Computed values

## Mg2SSe [R-3m], (0001)-plane biaxial strain: +1%
PET-OMAD-S+D3(BJ) (machine-learned potential) results
mean atomic volume: 18.3 A^3/atom

## Ga5Sb3Te3 [Pmm2]
PET-OMat-S (machine-learned potential) results
mean atomic volume: 31.8 A^3/atom

## CsRbBr2 [R-3m]
PBEsol results
mean atomic volume: 43.2 A^3/atom

## NbNi2Ga [P4/mmm]
SCAN results
mean atomic volume: 12.8 A^3/atom

## YScZn6 [P4/mmm]
HSE06 results
mean atomic volume: 17.2 A^3/atom

## LiCuGa2S4 [I-4]
PBEsol results
mean atomic volume: 18.8 A^3/atom

## HfNbSi2C4 [P3m1]
rMS-RPBEl results
mean atomic volume: 12.8 A^3/atom

## InGaN2 [I-42d], (001)-plane biaxial strain: +0.5%
GFN1-xTB (tight binding) results
mean atomic volume: 14.9 A^3/atom

## V3Nb5 [P4/mmm]
r2SCAN results
mean atomic volume: 16.3 A^3/atom

## K2ThCu2S4 [C2/m]
N12 results
mean atomic volume: 22.5 A^3/atom

## CdHgS2 [R3m], at 4.5 GPa
PET-OMat-S (machine-learned potential) results
mean atomic volume: 24.7 A^3/atom

## Sb2Se3 [C2/m]
r2SCAN+D3(BJ) results
mean atomic volume: 27.1 A^3/atom
measured: Sb2Se3 (Pnma): volume 27.09 Å³/atom (diffraction)

## SrCaCl2Br2 [P-1]
r2SCAN results
mean atomic volume: 30.6 A^3/atom

## Sn4MgS5 [R-3m]
r2SCAN results
mean atomic volume: 23.3 A^3/atom

## WMoPt2 [Pmm2]
MACE-MPA-0 (machine-learned potential) results
mean atomic volume: 15.3 A^3/atom

## Pd [Fm-3m], +2.4% uniaxial strain along [110]
LDA results
mean atomic volume: 14.2 A^3/atom
measured: unstrained Pd (Fm-3m): volume 14.75 Å³/atom (diffraction)

## Li2CaTiO4 [I-42m]
PBEsol results
mean atomic volume: 11.0 A^3/atom

## ScBiSb2Se2Te4 [Pm]
rVV10 results
mean atomic volume: 31.9 A^3/atom

## ZrSi2 [P21/m]
r2SCAN results
mean atomic volume: 16.8 A^3/atom
measured: ZrSi2 (Cmcm): volume 16.79 Å³/atom (diffraction)

## MgPt2Al [P4/mmm]
r2SCAN results
mean atomic volume: 15.0 A^3/atom

## L12 Cu3Al
EAM (force field) results
mean atomic volume: 12.0 A^3/atom

## wurtzite CdSe [P63mc], (11-20)-plane biaxial strain: -0.5%
bond-order (force field) results
mean atomic volume: 27.5 A^3/atom
measured: unstrained CdSe (P63mc): volume 28.05 Å³/atom (diffraction)

## In5AlP4Sb2 [P3m1], -0.75% uniaxial strain along [1-100]
r2SCAN results
mean atomic volume: 27.7 A^3/atom

## Te2Se [Pnnm]
rev-vdW-DF2 results
mean atomic volume: 32.7 A^3/atom

## W2Al [P-3m1]
HSE06 results
mean atomic volume: 15.4 A^3/atom

## SnGe [F-43m], +3% biaxial strain in the (001) plane
PET-OMat-S (machine-learned potential) results
mean atomic volume: 30.9 A^3/atom

## TiAl2 [P6/mmm]
r2SCAN results
mean atomic volume: 15.9 A^3/atom
measured: TiAl2 (Cmmm): volume 16.09 Å³/atom (diffraction)

## Sr5MgO6 [C2/m]
PET-MAD-S 1.6 (machine-learned potential) results
mean atomic volume: 15.9 A^3/atom

## MgHfIrGa [F-43m]
PBEsol results
mean atomic volume: 16.5 A^3/atom

## Cs2TlInBr4 [P2/m]
r2SCAN results
mean atomic volume: 42.5 A^3/atom

## GaAlTe2 [P-6m2]
HSE06+D3 results
mean atomic volume: 31.3 A^3/atom

## Sn3SiGe4 [Cm], at 1 GPa
PET-OMAD-S (machine-learned potential) results
mean atomic volume: 26.2 A^3/atom